First-principles data

At the DFT (LDA) level, CaMgIn intermetallic (I4/mmm) shows a formation enthalpy of -0.36 eV atom⁻¹. At the r2SCAN+SOC level, AuAg4 intermetallic (I4/m) (external pressure of 5 GPa) shows a V/N of 16.6 Å³/atom. At the DFT-PBEsol level, Ir2PdAl3 intermetallic (P4/mmm) (at the lattice parameters of Ir2PdGa3) shows a DOS near E_F (about ±0.2 eV) of 0.191 states/eV per atom, a polarization-averaged intraband plasma energy of 5.449 eV, a bare in-plane plasma frequency ω_p,ab of 4.944 eV, an intraband plasma energy for polarisation parallel to the c axis of 6.341 eV, a direction-averaged ρλ of 15.95 10⁻¹⁶ Ω m² and a basal-plane ρλ of 18.63 10⁻¹⁶ Ω m². At the AM05 level, Ti3Pd (Pm-3n) (remark: doubtful: it includes the strain energy of another functional's geometry) shows a formation enthalpy of -0.36 eV atom⁻¹. At the DFT-r2SCAN level, BaAu2 (P6/mmm) shows a theoretical density of 10.38 g/cm3, a nearest-neighbor distance averaged over all atoms of 3.029 Å, a unit cell dimension a of 4.845 Å, a c lattice constant of 4.181 Å and an avg. NN distance at the Ba site (14 neighbors) of 3.591 Å. In the lab, BaAu2 (P6/mmm) shows a = 4.804, c = 4.119 Å. At the vdW-DF2 level, MgCd4Se2Te3 (R3m) (at 6 GPa) shows a V/N of 31.3 Å³/atom. According to PET-OMat-S (machine-learned potential), CoAuBi3 intermetallic (P21/m) ((001) plane strained biaxially by +2%) has a V/N of 25.8 Å³/atom. At the DFT-PBEsol level, the potassium lithium beryllium phosphide KLiBe2P2 (P-3m1) shows a V/N of 16.6 Å³/atom. At the DFT-PBEsol level, MgBeSi2As4 (I-4) shows an elastic constant C13 of 54.61 GPa, an elastic constant C33 of 107.3 GPa, an elastic constant C44 of 49.59 GPa, a ν_H of 0.273, a polycrystalline P-wave velocity of 5.651 km/s and an isotropic aggregate V_S of 3.159 km/s. At the SevenNet-0 (machine-learned potential) level, the iron chromium sulfide FeCr2S4 (C2/m) ((001) plane strained biaxially by -0.8%) (remark: without LO-TO splitting) shows a highest phonon wavenumber at q = 0 (without LO–TO splitting) of 417 cm-1. As measured, unstrained FeCr2S4 (cubic spinel, Fd-3m) has a highest zone-centre phonon of 380 cm⁻¹ (single crystal, FIR reflectivity). According to PET-OMat-S (machine-learned potential), La2Ir2Ni intermetallic (Immm) has a lowest Γ-point phonon frequency excluding acoustic modes (imaginary reported as negative) of 60.51 cm-1. According to EAM (force field), Au3Ag4 intermetallic (Immm) (+3.6% [010] uniaxial strain) (remark: without LO-TO splitting) has a highest phonon wavenumber at q = 0 (without LO–TO splitting) of 166 cm-1.